According to LDA, a neutral Se interstitial in Cu2SeTe [Pmm2] (32-atom cell) has a density of states within about 0.4 eV of the Fermi level of 0.373 states/eV per atom.
According to GGA-PBE, an ultrathin sheet of WMoTe4 [C2/m] (2L) has a calculated smallest direct gap of 1.017 eV.
According to r²SCAN, LiAsSe2 [C2/m] has a lattice constant a of 7.894 Å, a lattice constant b of 7.962 Å and a lattice constant c of 5.742 Å.
According to GGA-PBE, a (0 0 1)-oriented MnTe2 surface [Pa-3] (d_slab = 6.4 Å) has a work function of 4.7 eV.
According to PBE+U+D3(BJ)-ATM, Ti2SnSiO8 [I-4m2] has a mean electron effective mass of 1.26 electron masses.
At the GGA-PBEsol level, the (11-20) surface of wurtzite ZnSe [P63mc] (6.0 Å film) shows an electron affinity of 3.6 eV. As measured, ZnSe (F-43m) has an electron affinity of 4.09 eV (300 K).
According to PBE0@PBE, a neutral silicon-on-germanium antisite in Si7Ge [Cm] (32-atom supercell) has a calculated widest gap near the Fermi level of 1.589 eV and a calculated gap between filled and empty levels of 1.589 eV.
At the GGA-PBEsol level, a (1 0 0)-oriented PtNi3Al4 surface [Cmmm] (d_slab = 5.8 Å) shows a mean distance to the nearest neighbour of 2.422 Å, a distance between the film's outermost nuclei of 5.426 Å and a shortest distance between two atoms of 2.387 Å.
At the PET-OMAD-S (machine-learned potential) level, a (1 0 0)-oriented HfZr2Ti3N6 surface [C2/m] (d_slab = 9.3 Å) shows a surface energy of 2.7 J/m².
At the rev-vdW-DF2 level, the (11-20) surface of MoWN2 [P-6m2] (7.1 Å film) shows a work function of 4.7 eV.
At the HSE06@PBE level, a (1 0 0)-oriented ZrO2 surface [P4_2/nmc] (d_slab = 9.0 Å) shows an electron affinity of 1.4 eV. When ZrO2 (phase not stated) is measured, the electron affinity is 2.5 eV.
At the SevenNet-0 (machine-learned potential) level, RbKSn2O3 [R-3m] shows a volume of 23 Å³ per atom.
At the GGA-PBEsol level, MnP-type NiSi [Pnma] shows a lattice constant a of 5.116 Å, a lattice constant b of 3.353 Å, a lattice constant c of 5.506 Å, a density of 6.102 g/cm³, a mean distance to the nearest neighbour of 2.265 Å and a shortest distance between two atoms of 2.265 Å. Experiment gives it a = 5.15, b = 3.35, c = 5.6 Å (powder, X-ray diffraction, on the paper's own axes) and a density of 5.92 g/cm³ (orthorhombic, theoretical density).
According to GGA-PBE, a (0 1 0)-oriented Ta2VC3 surface [Immm] (d_slab = 4.4 Å) has a work function of 3.3 eV.
According to HSE06, a sheet of Sn4Te5SSe2 has a calculated band gap of 0.0 eV.
According to r2SCAN+D3(BJ), a selenium substitutional on phosphorus (next to 4 Al) in InAl4P3As2 [Cm] (1 of 9 replaced) has a calculated widest gap near the Fermi level of 1.522 eV and a calculated gap between filled and empty levels of 0.000 eV.